PBEsol predicts that a Sr-for-K substitution (Sr_K) in KPd2O3 (R-3m, rhombohedral) (site fraction 1/8) has a net spin moment of the cell of 1 μB and a largest spin moment on one atom of 0.157 μB.
RPBE+D3 gives the (11-20) surface of ordered AgBr0.5I0.5 (R3m, rhombohedral) (6.7 Å slab) an ionization potential of 5.61 eV.
GLLB-SC predicts that the (11-20) surface of HgZnS2 (P3m1) (7.9 Å film) has a theoretical band gap of 2.87 eV.
SevenNet-0+D3(BJ) (machine-learned potential) gives YScTa2O8 (P2, monoclinic) a bulk modulus of 133 GPa.
PBE predicts that the (11-20) surface of ordered Ba0.5Sr0.5F2 (R-3m, rhombohedral) (6.4 Å slab) has a theoretical smallest direct gap of 5.158 eV.
HSE03 predicts that a sheet of alpha-GeSe (Pnma) (2 layers) has a theoretical smallest direct gap of 1.321 eV. In experiments on GeSe (Pnma), the smallest direct gap is 1.52 eV (nanostructure, 4 layers, diffuse reflectance).
r²SCAN predicts that the (001) surface of rock-salt HfC (Fm-3m, cubic) (9.3 Å slab) has a density of states within about 0.2 eV of the Fermi level of 0.125 states/eV per atom.
PET-MAD-S 1.6 (machine-learned potential) predicts that the (010) surface of ordered Ag2Se0.5Te0.5 (Pc, monoclinic) (8.7 Å slab) (remark: doubtful) has a surface energy of 0.49 J/m².
PBEsol gives hexagonal WO3 (P6/mmm, hexagonal) an elastic constant C44 of 60.48 GPa.
LDA predicts that the (11-20) surface of δ-WN (8.5 Å slab) has a density of states within about 0.2 eV of the Fermi level of 0.545 states/eV per atom.
HSE06@PBE predicts that the (010) surface of Ga2AlN3 (Imm2, orthorhombic) (14.2 Å slab) has a theoretical band gap of 3.43 eV. Experiment gives Ga2AlN3 (alloy, P63mc) a band gap of 4.09 eV (film, photoluminescence peak).
PBE gives Al substituting for Si in ZnSiN2 (R3m) (under -1.6% of biaxial strain in the (0001) plane (on the ordered crystal's own axes), 1 in 7) a theoretical widest gap near the Fermi level of 0.997 eV and a theoretical gap between filled and empty levels of 0.000 eV.
r²SCAN predicts that a Cl-for-O substitution (Cl_O) (5-fold site) in Li7BiO6 (R3, rhombohedral) (site fraction 1/12) has a net spin moment of the cell of 1 μB and a largest spin moment on one atom of 0.172 μB.
PBE predicts that the (001) surface of MnP-type PdSi (9.1 Å slab) (remark: doubtful: it includes the strain energy of another functional's geometry) has a surface energy of 1.52 J/m².
LDA gives the (10-10) surface of ordered Mg0.5Zn0.5Se (P63mc, hexagonal) (7.2 Å slab) an ionization potential of 6.15 eV.
HSE06@PBE gives the (11-20) surface of CdSnMoO6 (P312, trigonal) (10.7 Å slab) an electron affinity of 4.97 eV.
PBEsol predicts that the (010) surface of LiBeBO3 (P-1, triclinic) (4.0 Å slab) has an electron affinity of 1.56 eV.
PBEsol predicts that the (110) surface of TaMn2Al (Fm-3m, cubic) (6.3 Å slab) has a density of states within about 0.2 eV of the Fermi level of 0.944 states/eV per atom, a spin polarisation near the Fermi level of -32.86 % and a largest spin moment on one atom of 2.273 μB.
PET-OMat-S (machine-learned potential) gives the (010) surface of HfTiC (Cmmm, orthorhombic) (11.5 Å slab) a surface energy of 2.08 J/m².
r²SCAN predicts that the neutral B interstitial (B_i) in simple cubic Ge (cell size N_atoms = 32) has a density of states within about 0.4 eV of the Fermi level of 0.415 states/eV per atom.
PBE predicts that the (100) surface of TaNbP2 (Imm2) (8.3 Å film) (remark: doubtful: it includes the strain energy of another functional's geometry) has a surface energy of 2.83 J/m².
PBEsol predicts that ordered In0.5Ga0.5Se (Pmn21, orthorhombic) has a shear modulus (Hill average) of 23.18 GPa, a Young's modulus (Hill average) of 56.98 GPa and a Poisson's ratio (Hill average) of 0.229.
PBE predicts that Sn8Sb4Br3Cl (R-3m, rhombohedral) has a theoretical band gap of 0.00 eV.
HSE06@PBE predicts that the (100) surface of t-ZrO2 (7.2 Å slab) has a theoretical band gap of 5.35 eV. As measured, bulk ZrO2 (tetragonal, P42/nmc) has a band gap of 5.8 eV.